monoclinic BaSnHgO$_{2}$Cl$_{2}$ in Cm / MACE-MPA-0 (machine-learned potential) / minimum optical phonon frequency ω$_{min}$ at the Γ point (imaginary modes negative) 48.59 cm-1
rhombohedral SrRuPb$_{2}$O$_{6}$ in R$\bar{3}$ / r2SCAN meta-GGA / minimum optical phonon frequency ω$_{min}$ at the Γ point (imaginary modes negative) 75.52 cm-1
monoclinic BaNb$_{2}$O$_{6}$ in C2/m, -0.8% uniaxial deformation along [001] / HSE06 hybrid DFT / calculated minimum direct band gap 5.197 eV / strain energy per atom 0.400 meV per atom / σ$_{uniaxial}$ (tensile > 0) -1.026 GPa [lab value: unstrained BaNb2O6 (C2221): band gap 3.77 eV (powder, diffuse reflectance)]
monoclinic Ta$_{4}$CN$_{3}$ in P2/m / HSE06 hybrid DFT / ΔE$_{f}$ -1.07 eV per atom